beta-Mo2HfO8 [C2/c, no. 15] was studied in DFT-HSE06, where its theoretical minimum direct band gap equals 4.55 eV, its theoretical SOC-corrected band gap equals 4.44 eV, its mass density equals 5.79 g cm⁻³ and its decomposition energy (negative if stable) equals 44 meV per atom. ThZn3Ag2Te2O12 [I4_1/acd, no. 142] was studied in DFT-HSE06, where its theoretical minimum direct band gap equals 2.44 eV. GaInSiSe2 [P3m1, no. 156] was studied in DFT-HSE06, where its theoretical minimum direct band gap equals 1.36 eV. Within HSEsol, Ag2SiTe2Se [Cmc21] is found to have a theoretical minimum direct band gap of 1.48 eV, a theoretical SOC-corrected band gap of 1.05 eV, a mass density of 5.83 g cm⁻³ and a decomposition energy (negative if stable) of 53 meV per atom. Within DFT-HSE06, Ta8AlIO25 [I-4, no. 82] is found to have a theoretical minimum direct band gap of 2.37 eV, a mass density of 7.13 g cm⁻³ and a decomposition energy (negative if stable) of 74 meV per atom. HgVO3 [P-1] was studied in HSEsol, where its theoretical minimum direct band gap equals 2.50 eV, its mass density equals 7.06 g cm⁻³ and its decomposition energy (negative if stable) equals 27 meV per atom. Within DFT-HSE06, HNO3 [Cm, no. 8] is found to have a theoretical minimum direct band gap of 6.12 eV. GeSi2As [R-3m, no. 166] was studied in DFT-HSE06, where its theoretical minimum direct band gap equals 0.88 eV. TaAcO4 [Cmc2_1, no. 36] was studied in DFT-HSE06, where its theoretical minimum direct band gap equals 4.82 eV. ClF8P [Pcca, no. 54] was studied in DFT-HSE06, where its theoretical minimum direct band gap equals 5.50 eV. When In2HgS4 (spinel, Fd-3m) is measured, the density is 5.79 g/cm³ (directly measured density). When In2HgS4 (Fd-3m) is measured, the smallest direct gap is 1.75 eV (optical reflection). In2HgS4 [R-3m, no. 166] was studied in HSE06+D3, where its theoretical minimum direct band gap equals 0.80 eV, its mass density equals 5.52 g cm⁻³ and its decomposition energy (negative if stable) equals 134 meV per atom. BeGeP2 [Pna2_1, no. 33] was studied in DFT-HSE06, where its theoretical minimum direct band gap equals 1.79 eV. ZnTc2O8 [P-3] was studied in DFT-HSE06, where its theoretical minimum direct band gap equals 4.51 eV. TlGeTe2 [P2_1/c, no. 14] was studied in r2SCAN+rVV10, where its theoretical minimum direct band gap equals 0.75 eV. Within DFT-HSE06, TmMgAgAs2 [P3m1] (remark: 4f levels left out) is found to have a theoretical minimum direct band gap of 1.68 eV and a theoretical SOC-corrected band gap of 1.09 eV. As measured, CuGaO2 (R-3m) has a density of 6.034 g/cm³ (X-ray). As measured, CuGaO2 (Pna21) has a band gap of 1.47 eV (powder, diffuse reflectance absorption edge). Within DFT-HSE06, delafossite CuGaO2 [R-3m] is found to have a theoretical minimum direct band gap of 3.80 eV, a mass density of 6.25 g cm⁻³ and a decomposition energy (negative if stable) of -20 meV per atom. Within DFT-HSE06, BiSn3CsSb2 [Pnma, no. 62] is found to have a theoretical minimum direct band gap of 0.95 eV, a mass density of 5.67 g cm⁻³ and a decomposition energy (negative if stable) of -1 meV per atom. Within DFT-HSE06, PtGeS [P2_13, no. 198] is found to have a theoretical minimum direct band gap of 1.94 eV. Within DFT-HSE06, SnCdAg2Se4 [Pmn2_1, no. 31] is found to have a theoretical minimum direct band gap of 0.79 eV. Al4ZnP4S [R3m, no. 160] was studied in DFT-HSE06, where its theoretical minimum direct band gap equals 3.17 eV, its mass density equals 2.67 g cm⁻³ and its decomposition energy (negative if stable) equals 3 meV per atom. GaGe2Si2As [P2_12_12_1, no. 19] was studied in r2SCANh, where its theoretical minimum direct band gap equals 2.08 eV, its theoretical SOC-corrected band gap equals 1.74 eV, its mass density equals 4.28 g cm⁻³ and its decomposition energy (negative if stable) equals 84 meV per atom. GeS2 [I-42d, no. 122] was studied in DFT-HSE06, where its theoretical minimum direct band gap equals 3.85 eV. Experimentally, TiS3 (P21/m) has a band gap of 1.0 eV. TiS3 [P2_1/m, no. 11] was studied in DFT-HSE06, where its theoretical minimum direct band gap equals 1.10 eV. Within DFT-HSE06, TiFeRuSi [P4/nmm] is found to have a theoretical minimum direct band gap of 1.24 eV. BiAu3La3Sb3 [C2, no. 5] was studied in DFT-HSE06, where its theoretical minimum direct band gap equals 1.01 eV, its mass density equals 9.85 g cm⁻³ and its decomposition energy (negative if stable) equals 1 meV per atom. Within DFT-HSE06, AlFeN2 [P-4m2, no. 115] is found to have a theoretical minimum direct band gap of 3.43 eV. Ga2As2HBr [R3m, no. 160] was studied in HSE06+D3, where its theoretical minimum direct band gap equals 1.95 eV and its mass density equals 4.70 g cm⁻³. Within DFT-HSE06, CsSiAsTe [P-43m, no. 215] is found to have a theoretical minimum direct band gap of 2.44 eV. As measured, BN (hexagonal (layered), P63/mmc) has a smallest direct gap of 6.42 eV (film, 300 K, photocurrent excitation spectroscopy). BN [F-43m, no. 216] was studied in DFT (LDA), where its theoretical minimum direct band gap equals 8.83 eV. Bi2Ge2O7 [P2_1/c, no. 14] was studied in DFT-HSE06, where its theoretical minimum direct band gap equals 4.86 eV. Within DFT-HSE06, Sr2Te7O16 [P3, no. 143] is found to have a theoretical minimum direct band gap of 4.54 eV, a theoretical SOC-corrected band gap of 4.41 eV, a mass density of 4.69 g cm⁻³ and a decomposition energy (negative if stable) of 164 meV per atom. Ca2TeBr2 [R3m] was studied in HSE06+D3, where its theoretical minimum direct band gap equals 3.82 eV, its mass density equals 3.95 g cm⁻³ and its decomposition energy (negative if stable) equals 11 meV per atom.